Calculated properties

## Nb2MoAlC2 (P63mc)
hybrid DFT (HSE06) results
density of states within about 0.4 eV of the Fermi energy: 0.322 states/eV per atom

## tetragonal Nb10MnRe intermetallic (I4/mmm)
hybrid DFT (HSE06) results
density of states within about 0.4 eV of the Fermi energy: 0.775 states/eV per atom
highest Γ-point phonon frequency of the simulation cell: 258.8 cm-1

## rhombohedral cadmium tin selenide (Cd5Sn3Se8) (R-3m)
DFT (r2SCAN) results
unit cell dimension a: 8.236 Å
unit cell dimension c: 20.07 Å
crystal density: 6.547 g/cm^3
mean distance to the closest neighbouring atom: 2.876 Å

## tetragonal magnesium cobalt boride (MgCoB) (P4/nmm)
DFT-PBEsol results
C33: 110.5 GPa
C44: 89.74 GPa
ħω_p (directional average): 3.869 eV
unscreened plasma energy in the basal plane: 4.271 eV
intraband plasma frequency ωp (E ∥ c): 2.901 eV
orientation-averaged ρλ product: 19.09 10⁻¹⁶ Ω m²

## PbSi5C4Ge2 (P3m1)
DFT-PBEsol results
remark: without LO-TO splitting
highest Γ-point phonon frequency: 825 cm-1

## rhombohedral strontium niobium oxide (SrNbO3) (R-3c)
WC results
density of states within about 0.4 eV of the Fermi energy: 0.259 states/eV per atom

## orthorhombic ordered Na0.25Li1.75O (Imm2)
DFT (r2SCAN) results
electron effective mass: 0.54 m0

## orthorhombic ordered Si0.5Sn0.5 (Amm2)
hybrid DFT (HSE06) results
remark: without LO-TO splitting
highest Γ-point phonon frequency: 405 cm-1

## tetragonal strontium aluminum telluride (SrAl2Te4) (P4/nbm), biaxially strained by -3% in the (110) plane
DFT (r2SCAN) results
ε(0): 10

## TaP (I41md), -2.4% uniaxial strain along [110]
WC results
cell volume per atom: 15 Å3/atom

## H (P63/mmc), at 1 GPa
rVV10 results
remark: doubtful: two programs disagree under rVV10
lowest optical phonon frequency at Γ (imaginary shown as negative): -179.5 cm-1

## AuNiO2 (R-3m)
DFT (r2SCAN) results
net spin moment: 0.3 μB per atom

## tetragonal lithium calcium nitride (LiCaN) (P4_2/mmc)
PET-OMat-S (machine-learned potential) results
modulus of rigidity (Hill average): 36.88 GPa
Hill Young's modulus EH: 92.89 GPa
C11: 136.4 GPa
C12: 33.09 GPa
C13: 31.35 GPa
C33: 116.6 GPa

## cubic Ba4Au intermetallic (Pm-3m)
r2SCAN+D3(BJ)-ATM results
density of states within about 0.2 eV of the Fermi energy: 0.810 states/eV per atom

## rhombohedral HgSSe4Zn4 (R3m), biaxially strained by +1% in the (10-10) plane
hybrid DFT (HSE06) results
unit cell dimension c: 50.49 Å
crystal density: 5.620 g/cm^3
mean distance to the closest neighbouring atom: 2.462 Å
minimum first-shell coordination distance d_min of Se: 2.472 Å
distance from selenium to the furthest atom in its first coordination sphere: 2.642 Å
strain perpendicular to the (10-10) plane: -0.858 %

## tetragonal lanthanum iron carbide (LaFe2C2) (I4/mmm), biaxially strained by +4.5% in the (001) plane
revTPSS results
computed Eg: 0.0 eV

## monoclinic radium strontium calcium bromide (Ra2SrCaBr8) (C2/m), +3% [010] uniaxial strain
MS-PBEl results
computed direct gap Eg,dir: 4.943 eV

## orthorhombic TiNbRu3Ga intermetallic (Amm2), +3% [001] uniaxial strain
DFT-PBEsol results
computed Eg: 0.0 eV

## tetragonal zinc thallium aluminum sulfide (ZnTlAlS4) (I-4)
DFT-PBEsol results
E_f: -0.7 eV/atom

## orthorhombic tin lead silicide (Sn3PbSi2) (Imm2), biaxially strained by +2.4% in the (100) plane
TPSS results
computed Eg: 0.0 eV

## BeAg2TiS4 (I-42m)
DFT-PBEsol results
bulk modulus B: 77 GPa

## YTi3Al8 (R3m)
MACE-MPA-0 (machine-learned potential) results
C44: 72.53 GPa
Poisson's ratio (Voigt–Reuss–Hill average): 0.247
polycrystalline longitudinal sound velocity: 7.666 km/s
polycrystalline transverse sound velocity: 4.445 km/s
Debye temperature (elastic): 570.0 K

## Na2CaPbBr6 (R3)
PET-OMAD-S (machine-learned potential) results
E_f: -1.6 eV/atom

## cubic YHfPtPd intermetallic (F-43m)
BLYP results
density of states within about 0.2 eV of the Fermi energy: 0.874 states/eV per atom
mean carrier speed at the Fermi energy: 4.347 10⁵ m/s

## tetragonal NiCu2In intermetallic (P4/mmm)
PET-OMat-S (machine-learned potential) results
E_f: 0.0 eV/atom

## orthorhombic zirconium hafnium nitride (Zr2HfN) (Immm)
LDA (VWN) results
density of states within about 0.2 eV of the Fermi energy: 0.585 states/eV per atom
mean carrier speed at the Fermi energy: 3.688 10⁵ m/s

## Sc2SiGeO7 (Cm)
DFT-PBEsol results
ε(0): 12

## tetragonal ScMnPt2 intermetallic (I4/mmm)
DFT (r2SCAN) results
lowest optical phonon frequency at Γ (imaginary shown as negative): 96.25 cm-1

## Mo2Ga2C (P63/mmc)
hybrid DFT (HSE06) results
computed Eg: 0.0 eV
experiment: band gap 0 eV (metallic, no gap)

## tetragonal Ag2BeGeO4 (I-4)
DFT-PBEsol results
modulus of rigidity (Hill average): 20.99 GPa
Hill Young's modulus EH: 59.74 GPa
C11: 179.3 GPa
C12: 123.5 GPa
C13: 110.8 GPa
C33: 139.6 GPa

## tetragonal BaCdCu2Zn intermetallic (I-4m2)
BEEF-vdW results
E_f: -0.1 eV/atom

## tetragonal NiAg2In intermetallic (I4/mmm)
DFT (r2SCAN) results
density of states within about 0.2 eV of the Fermi energy: 0.425 states/eV per atom